{"compound": "KIrSe2", "space_group": "R-3m", "method": "GAM", "formation enthalpy [eV atom⁻¹]": -0.39}
{"compound": "KAuSe2", "space_group": "P4/mbm", "system": "-3% biaxial strain in the (100) plane", "method": "r²SCAN", "softest optical mode frequency at q = 0 (negative if unstable) [cm⁻¹]": 22.73, "ε∞ (isotropic average)": 7.033, "static refractive index n(0) averaged over directions": 2.652}
{"compound": "In3GaP2Sb2", "space_group": "R3m", "system": "+3.6% isotropic strain within the (0001) plane", "method": "rev-vdW-DF2", "average volume per atom [Å3/atom]": 31.3}
{"compound": "PtTeO4", "space_group": "I-4", "method": "PET-MAD-S 1.6 (machine-learned potential)", "remark": "without LO-TO splitting", "ω_max(Γ) [cm⁻¹]": 628}
{"compound": "NbTiVSi6", "space_group": "Fmm2", "method": "N12", "average volume per atom [Å3/atom]": 13.7}
{"compound": "Nb2Ni3Co", "space_group": "R-3m", "method": "GGA-PBEsol", "mass density [g/cm³]": 9.349, "average nearest-neighbor distance [Å]": 2.494, "unit cell dimension a [Å]": 4.712, "c [Å]": 11.66, "avg. NN distance at the Ni site (6 neighbors) [Å]": 2.362}
{"compound": "Hf2CN", "space_group": "Pmmn", "method": "GGA-PBEsol", "electron-phonon coupling constant λ": 0.348, "mean free path of electrons at 300 K [nm]": 12.26}
{"compound": "WSnSSe3", "space_group": "Pmn21", "method": "rVV10", "DOS within ~0.4 eV of EF [states/eV per atom]": 0.420, "polycrystalline shear modulus in the Voigt-Reuss-Hill approximation [GPa]": 14.02, "aggregate Young's modulus Y (VRH) [GPa]": 36.68, "νH": 0.308}
{"compound": "MgGa2", "space_group": "R32", "method": "LDA", "average volume per atom [Å3/atom]": 18.3, "experiment": "MgGa2 (P63/mmc): volume = 19.01 Å³/atom (diffraction)"}
{"compound": "chalcopyrite copper gallium telluride", "space_group": "I-42d", "system": "+0.75% strain applied along the [001] axis", "method": "MACE-MPA-0 (machine-learned potential)", "ΔE vs. the undeformed cell [meV/atom]": 0.199, "stress along the uniaxial loading direction (positive for tension) [GPa]": 0.295}
{"compound": "Ba2TlAlO5", "space_group": "Imma", "method": "SCAN+rVV10", "remark": "doubtful: it includes the strain energy of another functional's geometry", "formation enthalpy [eV atom⁻¹]": -2.60}
{"compound": "BaAg2HfSeS3", "space_group": "P1", "method": "AM05", "formation enthalpy [eV atom⁻¹]": -1.05}
{"compound": "Mg2HgZn2S5", "space_group": "I-4m2", "system": "pressure: 1.5 GPa", "method": "MACE-MPA-0 (machine-learned potential)", "average volume per atom [Å3/atom]": 22.2}
{"compound": "VNbWC3", "space_group": "I4mm", "system": "+1.5% strain applied along the [100] axis", "method": "r2SCAN+SOC", "DOS within ~0.2 eV of EF [states/eV per atom]": 0.463, "ΔE vs. the undeformed cell [meV/atom]": 3.309, "stress along the uniaxial loading direction (positive for tension) [GPa]": 6.895}
{"compound": "AuS2Cl", "space_group": "C2221", "method": "LDA", "remark": "doubtful: it relaxed to a cell whose proportions differ from the given one's by over 8%", "average volume per atom [Å3/atom]": 21.8}
{"compound": "Mg2Cd2S3Se", "space_group": "P3m1", "method": "GLLB-SC", "electron effective mass m* [m0]": 0.21}
{"compound": "Na2ZnHfSeS3", "space_group": "Cm", "method": "B1WC", "calculated band gap [eV]": 2.72}
{"compound": "CsPbCO3F", "space_group": "P-6m2", "system": "+0.5% isotropic strain within the (0001) plane", "method": "PBEsol+SOC", "remark": "without LO-TO splitting", "ω_max(Γ) [cm⁻¹]": 1404, "experiment": "unstrained CsPbCO3F (P-6m2): highest zone-centre phonon = 1407 cm⁻¹ (vibrational spectroscopy)"}
{"compound": "Cu2AsTe", "space_group": "P-6m2", "method": "GGA-PBEsol", "DOS within ~0.2 eV of EF [states/eV per atom]": 0.475, "Fermi-surface average of vF [10⁵ m/s]": 7.506, "Drude ħω_p (rms average over x, y and z) [eV]": 7.523, "ab-plane unscreened plasma frequency [eV]": 7.090, "Drude ħω_p (c-axis component) [eV]": 8.321, "directionally averaged resistivity–mean free path product [10⁻¹⁶ Ω m²]": 8.223}
{"compound": "Ni8Sn", "space_group": "I4/mmm", "method": "GGA-PBEsol", "remark": "without LO-TO splitting", "ω_max(Γ) [cm⁻¹]": 281}
{"compound": "HfZrCSe", "space_group": "R3m", "method": "RPA@r2SCAN", "remark": "doubtful: it includes the strain energy of another functional's geometry", "formation enthalpy [eV atom⁻¹]": -1.33}
{"compound": "Sc6Sn2SiTe3", "space_group": "C2/m", "method": "r²SCAN", "unit cell dimension a [Å]": 7.126, "unit cell dimension b [Å]": 12.33, "c [Å]": 7.214, "mass density [g/cm³]": 5.094, "average nearest-neighbor distance [Å]": 2.828, "β (conventional cell) [deg]": 109.2}
{"compound": "ZrAgIn", "space_group": "P63/mmc", "method": "rev-vdW-DF2", "calculated band gap [eV]": 0.00}
{"compound": "BaCa2S3", "space_group": "Immm", "method": "GGA-PBEsol", "ε∞ (isotropic average)": 5.171, "static refractive index n(0) averaged over directions": 2.274}
{"compound": "zinc cyanamide", "space_group": "I-42d", "system": "-0.5% strain applied along the [110] axis", "method": "r²SCAN", "softest optical mode frequency at q = 0 (negative if unstable) [cm⁻¹]": 57.14, "ε∞ (isotropic average)": 3.474, "static refractive index n(0) averaged over directions": 1.864}
{"compound": "MgYScNi2", "space_group": "I-4m2", "method": "SevenNet-0 (machine-learned potential)", "c44 [GPa]": 11.97, "νH": 0.409}
{"compound": "Zr5MoC2N4", "space_group": "P-6m2", "method": "PET-OMAD-S (machine-learned potential)", "c44 [GPa]": 112.2, "νH": 0.264, "isotropic aggregate VP [km s⁻¹]": 7.359, "vt (polycrystal) [km s⁻¹]": 4.169, "ΘD (elastic) [K]": 608.5}
{"compound": "Sr3In4", "space_group": "Immm", "method": "WC", "remark": "doubtful: it relaxed to a cell whose proportions differ from the given one's by over 8%", "formation enthalpy [eV atom⁻¹]": -0.52}
{"compound": "CaYAgS3", "space_group": "C2/m", "method": "r²SCAN", "average volume per atom [Å3/atom]": 22.1}
{"compound": "Au2InGaS4", "space_group": "I-4", "method": "optB88-vdW", "remark": "without LO-TO splitting", "ω_max(Γ) [cm⁻¹]": 314}
{"compound": "Sr2BiH2", "space_group": "I4/mmm", "method": "HSE06", "DOS within ~0.4 eV of EF [states/eV per atom]": 0.133}
{"compound": "YVN2", "space_group": "R-3m", "system": "fixed YTaN2 cell", "method": "r²SCAN", "DOS within ~0.2 eV of EF [states/eV per atom]": 0.573, "Fermi-surface average of vF [10⁵ m/s]": 2.567, "Drude ħω_p (rms average over x, y and z) [eV]": 3.096, "ab-plane unscreened plasma frequency [eV]": 3.353, "Drude ħω_p (c-axis component) [eV]": 2.502, "directionally averaged resistivity–mean free path product [10⁻¹⁶ Ω m²]": 14.96}